First-principles data

PBEsol predicts that Mg2RhAu (space group P4/mmm) has a bulk modulus B of 116 GPa. r2SCAN gives IrAgCu2 (space group I-4m2) a density of states within about 0.2 eV of the Fermi energy of 0.597 states/eV per atom, a mean magnitude of the group velocity on the Fermi surface of 2.849 10⁵ m/s, a C11 of 187.7 GPa, a C12 of 204.6 GPa, a C13 of 161.2 GPa and a C33 of 229.0 GPa. PET-MAD-S 1.6 (machine-learned potential) predicts that Nb2Si2CN (space group P4mm) has an E_f of -0.28 eV atom⁻¹. When BN (F-43m) at ambient pressure is measured, the volume is 5.91 Å³/atom (diffraction). PBEsol predicts that c-boron nitride (pressure: 12 GPa) has a cell volume per atom of 5.7 Å^3/atom. MACE-MPA-0 (machine-learned potential) gives WMoGe2Si2 (space group P4/mmm) a C44 of 136.9 GPa, a Poisson's ratio (Hill) of 0.197, a longitudinal sound velocity v_l (polycrystalline) of 6.660 km/s, an aggregate shear-wave velocity V_S of 4.091 km/s and a θ_D from elastic constants of 550.8 K. Experiment gives SnSb (phase not stated) a density of 6.94 g/cm³. PBEsol gives SnSb (space group I4mm) a density ρ of 6.819 g cm⁻³, a mean nearest-neighbour (NN) spacing of 2.887 angstrom, a lattice parameter a of 4.214 angstrom, a lattice constant c of 6.595 angstrom and a mean Sb-site bond distance (CN = 5) of 2.984 angstrom. r2SCAN predicts that Au5Sn (space group R32) (+2.4% uniaxial strain along [0001]) has a density of states within about 0.2 eV of the Fermi energy of 0.233 states/eV per atom, a Drude plasma energy ħω_p averaged over directions of 6.203 eV, an in-plane Drude plasma frequency of 6.669 eV, an intraband plasma energy for polarisation parallel to the c axis of 5.147 eV, a bulk resistivity × MFP, directional mean of 13.82 10⁻¹⁶ Ω m² and an in-plane ρ_0 × λ (⊥ c) of 11.79 10⁻¹⁶ Ω m². As measured, AgI (P63mc) has a highest zone-centre phonon of 112 cm⁻¹ (nanostructure, Raman scattering). PBEsol gives β-AgI (space group P63mc) (at 1 GPa) (remark: without LO-TO splitting) a highest-frequency Γ mode without LO–TO splitting of 132 cm⁻¹. r2SCAN gives HfWC2 (space group P-3m1) a density of states within about 0.2 eV of the Fermi energy of 0.360 states/eV per atom, a mean magnitude of the group velocity on the Fermi surface of 4.019 10⁵ m/s, a Drude plasma energy ħω_p averaged over directions of 3.861 eV, an in-plane Drude plasma frequency of 3.919 eV, an intraband plasma energy for polarisation parallel to the c axis of 3.743 eV and a bulk resistivity × MFP, directional mean of 14.30 10⁻¹⁶ Ω m². In experiments on unstrained Al4C3 (R-3m), the volume is 11.42 Å³/atom (diffraction). MACE-MPA-0 (machine-learned potential) gives rhombohedral aluminum carbide (-0.5% equibiaxial strain in (0001)) a cell volume per atom of 11.6 Å^3/atom. LDA gives HgBeS2 (space group R3m) a theoretical minimum vertical band gap of 0.758 eV. PET-OMat-S (machine-learned potential) gives ZrRu3 (space group Pm-3m) a bulk modulus B of 211 GPa.